According to LDA, CrAs2 (Pnnm) (spins parallel) has a highest spin magnetic moment among all atomic sites of 1.782 μB.

At the r2SCAN level, VMnRbF6 (P312) (lattice fixed to that of KMnVF6) shows a highest spin magnetic moment among all atomic sites of 4.571 μB.

At the HSE06 level, CoCdF5 (Immm) (ferromagnetically ordered) shows a highest spin magnetic moment among all atomic sites of 3.338 μB.

At the CAM-B3LYP level, VCsAs2O7 (C2) (biaxial ε∥ = +3%, (010) plane) shows a highest spin magnetic moment among all atomic sites of 1.864 μB.

At the BLYP level, Ir2MnTa (P4/mmm) (up-up-down spin configuration) shows a highest spin magnetic moment among all atomic sites of 2.699 μB.

According to CAM-B3LYP, Rb2KHoF6 (I4/m) has a highest spin magnetic moment among all atomic sites of 3.927 μB.

At the PBE0 level, MnTiCl6 (R-3) shows a highest spin magnetic moment among all atomic sites of 4.500 μB and a median energy of optical excitations of 7.782 eV.

At the HSE06 level, V3Ti2N5 (P-6m2) shows a highest spin magnetic moment among all atomic sites of 0.719 μB.

At the PBE0 level, V3PO7 (R3m) (spins up-up-down) shows a highest spin magnetic moment among all atomic sites of 1.849 μB and an energy relative to the ferromagnetically initialized solution of 10.50 meV per V atom.

According to HSE06, IrRbSbO6 (P312) has a highest spin magnetic moment among all atomic sites of 1.563 μB.

According to r²SCAN+rVV10, rhombohedral FeBiO3 (under +3.6% shear between [1-100] and [11-20]) has a highest spin magnetic moment among all atomic sites of 3.878 μB. In the lab, unstrained FeBiO3 (R3c) shows an ordered moment of 3.8 μB (for Fe, approximate).

According to r2SCAN, BaMnBi2O8 (C2/m) has a highest spin magnetic moment among all atomic sites of 2.762 μB.

According to mBJ, CuS2O7 (P-1) has a highest spin magnetic moment among all atomic sites of 0.882 μB.

At the PBEsol level, AlNiTlF6 (P312) (under biaxial strain of +3.6% in the (0001) plane, other dimensions fixed) shows a highest spin magnetic moment among all atomic sites of 1.657 μB, a ΔE vs. the undeformed cell of 15.37 meV atom⁻¹ and an average in-plane normal stress (+ tensile, − compressive) of 4.357 GPa.

At the PBE0 level, CrSiTe3 (R-3) shows a highest spin magnetic moment among all atomic sites of 3.439 μB. When CrSiTe3 (R-3) is measured, the ordered moment is 2.86 μB (layered rhombohedral, single crystal, for Cr, 2 K, dc magnetization).

According to HSE06, MoScCa2O6 (C2/m) (remark: doubtful) has a highest spin magnetic moment among all atomic sites of 0.807 μB.